First-principles data

Crystal, Space group, Case, Theory, Remark, Result, measured
MgO5Zn4, R3m, -, DFT-PBE, -, effective mass of electrons 0.18 m_0, -
FeSi-type osmium monosilicide, -, -, HSE06@PBE, -, calculated min. direct gap 1.118 eV, band gap = 0.34 eV (cubic)
Hf3S5Se, P3m1, -, DFT-HSE06, -, calculated band gap 1.1 eV, "Hf3S5Se (alloy, P-3m1): band gap = 1.73 eV (300 K, optical absorption edge)"
Fe2CoPt2Ir3, Pmm2, -, PET-OMat-S (machine-learned potential), -, V/N 14 Å3/atom, -
AlAuTe2, P-3m1, -, DFT-PBEsol, -, V/N 24 Å3/atom, -
B2 AgCd, -, on the lattice of MgAg, DFT-PBEsol, -, electronic density of states near the Fermi level (within about 0.2 eV) 0.245 states/eV per atom; average electron speed at the Fermi level 14.67 10⁵ m/s; Hill shear modulus 23.23 GPa; Young's modulus (Voigt–Reuss–Hill average) 65.14 GPa; C11 114.6 GPa; C12 108.5 GPa, -
AgGaRe2, P4/mmm, -, DFT-r2SCAN, -, unit-cell edge length a 2.990 Å; lattice parameter c 6.687 Å; theoretical density 15.28 g cm⁻³; mean distance to the closest neighbouring atom 2.635 Å; shortest center-to-vertex distance in the Ga coordination polyhedron 2.570 Å; first-shell Ga bond distance (max.) 2.570 Å, -
Fe3Co2Pd5, C2/m, +1.6% biaxial strain in the (100) plane, DFT-PBE, -, V/N 14 Å3/atom, -
Hf2IPSi2, P4mm, -2% uniaxial strain along [001], DFT-PBEsol, -, unit-cell edge length a 3.574 Å; lattice parameter c 8.676 Å; theoretical density 8.555 g cm⁻³; mean distance to the closest neighbouring atom 2.662 Å; shortest center-to-vertex distance in the P coordination polyhedron 2.656 Å; first-shell P bond distance (max.) 2.656 Å, -
Au7Cu3, C2, +1.5% biaxial strain in the (100) plane, PBE+D3(BJ), "doubtful: the k-mesh, or the interpolation on it, may be too coarse", electronic density of states near the Fermi level (within about 0.2 eV) 0.338 states/eV per atom, -
Ge2Sc2Te5, P-3m1, -, DFT (LDA), -, effective mass of electrons 0.49 m_0, -
BaHf2O6Pb, P4/mmm, -, DFT (LDA), -, minimum optical phonon frequency ω_min at the Γ point (imaginary modes negative) -80.88 cm^-1, -